Simulation summary

| Crystal | Space group | Theory | Calculated energy gap [eV] | experiment |
|---|---|---|---|---|
| Sr$_{16}$HfGe$_{15}$O$_{48}$ | Fm-3m | r2SCANh | 2.4 | - |
| Zn$_{2}$TeO$_{5}$ | C2/c | HSE | 3.2 | - |
| Sr$_{2}$CaWO$_{6}$ | I4/m | HSE | 4.6 | Sr2CaWO6 (double perovskite, P21/c): band gap 3.51 eV (powder, optical gap quoted from earlier work) |
| Zr$_{2}$RuAl$_{3}$ | P6$_{3}$/mmc | r²SCAN | 0.0 | - |
| MnNi$_{2}$ | Immm | r²SCAN | 0.0 | - |
| BaCa$_{2}$Ga$_{2}$Al$_{3}$ | P6$_{3}$/mmc | r2SCAN+rVV10 | 0.0 | - |
| calcite LuBO$_{3}$ | - | HSE | 6.9 | - |
| CuAlTeSe | Cc | HSE | 2.2 | - |
| LuBi3Ta12O36 | Cm | r2SCANh | 4.3 | - |
| Ca$_{3}$Au$_{2}$Bi$_{2}$ | Cmmm | r²SCAN | 0.0 | - |
| Zn$_{2}$GeS$_{4}$ | I-42m | QSGW | 4.5 | - |
| Ca$_{4}$Ir$_{6}$O$_{19}$ | I23 | r²SCAN | 0.0 | - |
| CuIn3Se5 | Fdd2 | r²SCAN | 0.3 | CuIn3Se5 (ordered vacancy compound): band gap 1.21 eV |
| Cd$_{2}$ZnSe$_{2}$S | Cmc2$_{1}$ | G0W0 with spin-orbit coupling | 2.2 | - |
| InAl$_{3}$As$_{4}$ | P-43m | HSE | 2.2 | - |
| CdTeO$_{4}$ | P2/c | HSE | 2.5 | - |
| CdZn$_{4}$Se$_{5}$ | I-4m2 | HSE | 2.2 | Cd0.2Zn0.8Se (alloy, zincblende, F-43m): band gap 2.37 eV (film, 300 K, spectroscopic ellipsometry) |
| InAlTe$_{3}$ | Cc | an optimally tuned hybrid with spin-orbit coupling | 1.9 | - |
| C$_{2}$H$_{2}$N$_{6}$ | P2$_{1}$/c | DD-r2SCANH | 6.3 | - |
| Hf$_{9}$Re$_{4}$O$_{3}$ | P6$_{3}$/mmc | r2SCAN+rVV10 | 0.0 | - |
| ZrTe7Se8O32 | P1 | r2SCANh | 4.2 | - |
| Zr48Si15Bi | P1 | r²SCAN | 0.0 | - |
| Bi12SiO20 | I23 | HSE | 3.6 | band gap 3.25 eV (300 K, photocurrent excitation) |
| MgSnO3 | R3c | G0W0 with spin-orbit coupling | 4.9 | MgSnO3 (phase not stated): optical gap 3.38 eV (film, direct allowed, spray-deposited from 1:1 Mg:Sn solution, annealed at 500 C, Tauc plot) |